2H-CsNiF3: theory against experiment

Lattice constant a
- measured: 6.236 Å (2L perovskite, BaNiO3 type)
- calculated, DFT (PBEsol): 6.159 Å
- calculated, PBE+U: 6.337 Å

Volume
- measured: 17.60 Å³/atom (diffraction)
- calculated, r2SCAN+U: 17.59 Å³/atom
- calculated, r2SCAN meta-GGA: 17.5 Å³/atom
- calculated, PBE+U: 18.38 Å³/atom
- calculated, r2SCAN+U+rVV10: 16.97 Å³/atom
- calculated, DFT (PBE): 18.7 Å³/atom
- calculated, r2SCAN+rVV10: 16.89 Å³/atom

Curie-Weiss temperature
- measured: 8 K (hexagonal BaNiO3 type)
- measured: 17 K (fit 46-300 K with Van Vleck term, isotropic, Curie-Faraday susceptibility)
- calculated, r2SCAN+U: 23 K

Lattice constant c
- measured: 5.225 Å (hexagonal, 298 K)
- measured: 5.22 Å
- calculated, PBE+U: 5.285 Å
- calculated, DFT (PBEsol): 5.202 Å